## Ba3Sn2 in P43212, -1.5% uniaxial strain along [001]
LDA results
harmonic average of the effective mass of holes over crystal directions: 0.790 m0
strain energy per atom: 1.439 meV/atom
axial stress under uniaxial loading (tensile positive): -0.809 GPa

## Hf3Se4Te4Zr, 2D slab, -1.5% biaxial strain in its plane
PBEsol results
vacuum work function: 4.9 eV

## ordered Ta0.5Nb0.5Rh3 in P4/mmm, tetragonal
PBEsol results
ρ: 13.02 g/cm^3
average nearest-neighbor distance ⟨dNN⟩: 2.719 Å
cell parameter a: 3.845 Å
unit cell dimension c: 7.690 Å
average Rh-site bond length (12 nearest neighbors): 2.719 Å

## G-phase Al16Co7Zr6, -0.5% uniaxial strain along [001]
EAM (force field) results
cell volume per atom: 16 Å3/atom

## O6TiWZn in Cm, monoclinic, +1% uniaxial strain along [100]
PBE results
CBM effective mass: 1.50 m0

## HfMoSi4Ti2 in Pmm2, orthorhombic
PET-OMat-S (machine-learned potential) results
lowest zone-center optical phonon frequency (negative if imaginary): 37.73 cm⁻¹

## LuNbO8Si2 in I-4m2, tetragonal, +3% biaxial strain in the (001) plane, other dimensions held
PBEsol results
remark: doubtful
strain energy per atom: 24.41 meV/atom

## Al2Si2Y in P-3m1, trigonal, at 2 GPa
PBEsol results
cell volume per atom: 19 Å3/atom
observed: Al2Si2Y (P-3m1) at ambient pressure: volume 20.06 Å³/atom (diffraction)

## rhombohedral BaTiO3 in R3m
PBE results
remark: doubtful
harmonic average of the effective mass of holes over crystal directions: 1.239 m0

## ordered In0.5Al0.5N in P3m1, trigonal, +1.5% uniaxial strain along [1-100]
PBEsol results
cell volume per atom: 13 Å3/atom

## Mg7Ta in Fm-3m, cubic
MACE-MPA-0 (machine-learned potential) results
Voigt–Reuss–Hill shear modulus: 24.50 GPa
isotropic Young's modulus in the Voigt–Reuss–Hill (VRH) scheme: 63.39 GPa
elastic constant C11: 63.90 GPa
elastic constant C12: 44.83 GPa
elastic constant C44: 45.15 GPa
νH: 0.294

## γ-germanium telluride, +4.5% shear strain between [001] and [010]
LDA results
remark: doubtful
theoretical E_gap: 0.4 eV
observed: unstrained GeTe (R3m): optical gap 0.8 eV (crystalline, approximate absorption edge, probably Burstein-shifted above the true gap)

## AlGa3P4 in P-43m, -3% biaxial strain in the (001) plane
PET-OMAD-S (machine-learned potential) results
cell volume per atom: 20 Å3/atom

## alpha-quartz SiO2 in P3121
r2SCAN results
cell volume per atom: 13 Å3/atom
observed: volume 12.54 Å³/atom (diffraction)

## In8S3Se3Te2 in Pm, monoclinic, +1.5% biaxial strain in the (001) plane
PET-MAD-S 1.6+D3(BJ) (machine-learned potential) results
cell volume per atom: 30 Å3/atom

## Pb2SnTiO6 in P4mm
PBEsol+U results
CBM effective mass: 0.45 m0

## Al3AsGa3P5 in P1, triclinic, +3% shear strain between [100] and [001]
PBE results
average nearest-neighbor distance ⟨dNN⟩: 2.381 Å
min. P–1NN distance: 2.366 Å
distance from phosphorus to the furthest atom in its first coordination sphere: 2.418 Å

## GeMgO2 in P4mm, tetragonal
rev-vdW-DF2 results
formation energy from the elements: -1.8 eV atom⁻¹

## CdHgS4Zn2 in P3m1, trigonal, +1% biaxial strain in the (0001) plane
r2SCAN results
lattice strain perpendicular to the (0001) planes: -0.700 %

## Ge2Si2TaW in Cm, monoclinic
WC results
remark: doubtful: it includes the strain energy of another functional's geometry
formation energy from the elements: -0.3 eV atom⁻¹

## w-boron nitride in P6_3mc, hexagonal, -2.25% biaxial strain in the (0001) plane
PBE results
cell volume per atom: 6 Å3/atom
observed: unstrained BN (F-43m): volume 5.91 Å³/atom (diffraction)

## Al7PAs6 in R3m
SevenNet-0 (machine-learned potential) results
elastic constant C44: 32.00 GPa

## ordered InAs0.5Sb0.5 in P3m1, trigonal, at 4.5 GPa
optB88-vdW results
lowest zone-center optical phonon frequency (negative if imaginary): 10.68 cm⁻¹

## ordered W0.5Mo0.5O2 in P-6m2, hexagonal, -3% biaxial strain in the (0001) plane
LDA results
theoretical E_gap: 1.2 eV